Computed values

| formula | symmetry | case | method | remark | εs | experiment |
|---|---|---|---|---|---|---|
| NaCl-type AgCl | - | under biaxial strain of +3% in the (110) plane | GGA-PBEsol | - | 15.0 | unstrained AgCl (cerargyrite, Fm-3m): static permittivity = 12.3 |
| Ca3WO6 | R-3 | - | GGA-PBEsol | - | 13.8 | Ca3WO6 (P21/c): static permittivity = 15.3 (polycrystal, microwave dielectric measurement) |
| CdZnS2 | P-4m2 | under biaxial strain of -1% in the (110) plane | GGA-PBE | - | 9.8 | - |
| Mg2ZnO3 | Immm | - | GGA-PBE | - | 15.1 | - |
| Zn3SSeTe | Imm2 | - | GGA-PBEsol | doubtful | 10.7 | - |
| SnO2 | P42/nmc | - | GGA-PBE | doubtful | 111.8 | SnO2 (P42/mnm): static permittivity = 9 (ceramic) |
| K4CdP2 | R-3m | uniaxial [11-20] strain of +1.6%, laterally clamped | r2SCAN meta-GGA | doubtful | 8.0 | - |
| wurtzite LiI | - | biaxially strained by -2.25% in the (0001) plane, cell otherwise fixed | GGA-PBEsol | - | 4.8 | unstrained LiI (Fm-3m): static permittivity = 16.85 |